Calculated properties

We ran r²SCAN+rVV10 on KAlTe2 (I4/mcm) and found that its computed energy gap is 2.1 eV.
When the (001) surface of Sr2CaSc2O6 (I4/mmm) is calculated with r²SCAN, the surface energy per unit area is 0.8 J/m2.
We ran HSE06, as a correction to r²SCAN+rVV10 on a (001)-oriented monoclinic ditellurium pentoxide surface (P21) and found that its IP_HSE06 is 8.21 eV and its depth of the HSE06 conduction band edge below the vacuum level at the most stable surface is 4.92 eV.
We ran r²SCAN+rVV10 on monoclinic PdInTe4 (P2/m) and found that its layer exfoliation energy is 37.4 meV/Å^2 and its exfoliation energy excluding the vdW contribution is 20.6 meV/Å^2.
When a (0001)-oriented hexagonal ScZrPt6 surface (P63/mmc) is calculated with the study of adsorption in BEEF-vdW (on RPBE's structures), the BEEF-vdW ensemble uncertainty in the H adsorption energy is 0.13 eV, the standard deviation σ_BEEF of the binding energy of adsorbed CO is 0.33 eV and the σ_BEEF-vdW(ΔE_ads(H) − ΔE_ads(CO)) is 0.21 eV.
When the (111) surface of K2SbOF5 (Cm) is calculated with r²SCAN+rVV10, the surface energy per unit area is 0.3 J/m2.
When monoclinic Ti2Ta4C5 (C2/m) is calculated with r²SCAN, the E_form is -0.9 eV/atom.
We ran HSE06 on rhombohedral BBO (R-3) and found that its computed Eg^dir is 6.41 eV.
When Li3Mg2Be2Al3S10 (P21) is calculated with r²SCAN, the crystallographic density Dx is 2.10 g/cm3, the decomposition energy (negative if stable) is 42 meV atom⁻¹ and the energy of cohesion is 4.23 eV/atom.
When tetragonal Cd2OS (I-42d) is calculated with r²SCAN, the shear modulus is 16 GPa and the E-modulus is 46 GPa.
We ran r²SCAN on trigonal Zn8I2O15 (P-31m) and found that its shear modulus is 58 GPa and its E-modulus is 154 GPa.
When MnW18S35 (P3m1) is calculated with HSE06, the computed energy gap is 1.5 eV.
When Al2F7 (I-4m2) is calculated with r²SCAN, the V/N is 12 Å³ per atom.
When hexagonal Sr3Sb2O (P-62m) is calculated with r²SCAN, the magnetization M is 0.0 μ_B/atom.
We ran r²SCAN on monoclinic magnesium pyrovanadate (C2/c) and found that its V/N is 13 Å³ per atom. Experiment gives Mg2V2O7 (P-1) a volume of 12.13 Å³/atom (diffraction).
When trigonal ThZnSi2 (P-3m1) is calculated with r²SCAN, the crystallographic density Dx is 7.19 g/cm3, the decomposition energy (negative if stable) is 42 meV atom⁻¹, the energy of cohesion is 4.66 eV/atom and the Fermi-level density of states is 0.22 per eV per atom.